Calculated properties

Formula	Space group	Case	Theory	Remark	Calculated smallest direct gap [eV]	experiment
Y₂ScInN₄	C2/m, #12	+2% biaxial strain in the (100) plane	DFT-PBE	-	1.501	-
SiGe	R3̄m, #166	-1% biaxial strain in the (11-20) plane	PBE0@PBE	-	2.039	-
InGa₃Se₃S	P3m1, #156	+4.5% uniaxial strain along [1-100]	PBE0+D3(BJ)-ATM	-	1.618	-
Sc₄AlN₅	I4/mmm, #139	at 2.5 GPa	DFT-HSE06	-	1.083	-
Ga3Al3P5As	Pmm2	-	DFT-PBE	-	1.527	-
Ba2ZrTiO6	P4mm	+2% uniaxial strain along [100]	HSE03	-	3.781	-
Ca₂NBr	R3̄m, #166	+1.5% biaxial strain in the (0001) plane	rev-vdW-DF2	-	2.383	-
ZrSiO₄	P6₃mc, #186	-	HSE06@PBE	-	6.488	-
Mg₂SiSe₆S	-	2D sheet, +1.5% biaxial strain in its plane	DFT-HSE06	doubtful: the cells may differ in a second way, such as a distortion that only some of them made, so their differences needn't come from the stated change	1.967	-
HgZnS₂	P3m1, #156	-	B3LYP	-	1.679	-
CrMoO6	P21/m	-	SCAN	-	1.845	-
AlAs	-	+0.75% uniaxial strain along [111]	HSE06@PBE	-	2.705	unstrained AlAs (zincblende, F-43m): smallest direct gap = 3.03 eV (300 K, excitonic gap, photoluminescence)
SrMgCl₄	P4/mmm, #123	-	HSE06@PBE	-	4.517	-
MoWSSe3	P3m1	+3% uniaxial strain along [0001], other dimensions held	B3LYP	-	1.795	-
demicheleite-(Br) (BiSBr)	Pnma	-1.5% biaxial strain in the (100) plane	HSE06@PBE	-	2.814	BiSBr (Pnma): smallest direct gap = 2.03 eV (film, photothermal deflection spectroscopy)
InScO3	P3m1	-	GW (G₀W₀@PBE)	-	3.093	-